{"compound": "BaAu2O2", "space_group": "I41/amd", "system": "neutral H interstitial, 30-atom cell", "method": "r²SCAN", "calculated largest eigenvalue gap in the neighborhood of the Fermi level [eV]": 0.789, "calculated gap between the highest occupied and lowest unoccupied levels [eV]": 0.169}
{"compound": "ordered Cd0.5Zn0.5Te", "space_group": "#5", "method": "HSE", "calculated largest eigenvalue gap in the neighborhood of the Fermi level [eV]": 1.758, "calculated gap between the highest occupied and lowest unoccupied levels [eV]": 1.758}
{"compound": "iron diindium tetrasulfide", "space_group": "#121", "system": "neutral sulfur self-interstitial, 35-atom cell", "method": "r²SCAN", "calculated largest eigenvalue gap in the neighborhood of the Fermi level [eV]": 0.277, "calculated gap between the highest occupied and lowest unoccupied levels [eV]": 0.108, "expt.": "undoped FeIn2S4 (alloy, Fd-3m): band gap = 1.38 eV (300 K, optical transmission)"}
{"compound": "V2MnBr6 (vanadium manganese bromide)", "space_group": "#12", "system": "neutral manganese antisite on the vanadium site, 27-atom cell", "method": "HSE", "remark": "not the ground state", "calculated largest eigenvalue gap in the neighborhood of the Fermi level [eV]": 3.403, "calculated gap between the highest occupied and lowest unoccupied levels [eV]": 3.403, "net μ_spin per cell [μB]": 35, "largest local magnetic moment (spin contribution) [μB]": 4.664}
{"compound": "ordered Ge0.25Si0.75", "space_group": "#115", "system": "germanium-site arsenic (site 1 of 2), 1 in 12", "method": "GGA-PBEsol", "calculated largest eigenvalue gap in the neighborhood of the Fermi level [eV]": 0.238, "calculated gap between the highest occupied and lowest unoccupied levels [eV]": 0.000}
{"compound": "LiFeW2O8 (lithium iron tungsten oxide)", "space_group": "#15", "method": "PBE0-1/3", "remark": "not the ground state", "calculated largest eigenvalue gap in the neighborhood of the Fermi level [eV]": 5.368, "calculated gap between the highest occupied and lowest unoccupied levels [eV]": 5.368, "largest local magnetic moment (spin contribution) [μB]": 4.243, "expt.": "ordered moment = 4.2 μB (for Fe, give or take 0.1, the amplitude of a nearly circular cycloid, at 5 K, by neutron diffraction, on a powder)"}
{"compound": "M-type gadolinium orthotantalate", "space_group": "#15", "method": "TASK", "calculated largest eigenvalue gap in the neighborhood of the Fermi level [eV]": 5.085, "calculated gap between the highest occupied and lowest unoccupied levels [eV]": 5.085}
{"compound": "NaIO3", "space_group": "Pnma", "system": "neutral O vacancy (site 2 of 2), 40-atom cell", "method": "r2SCAN0", "calculated largest eigenvalue gap in the neighborhood of the Fermi level [eV]": 4.735, "calculated gap between the highest occupied and lowest unoccupied levels [eV]": 4.735}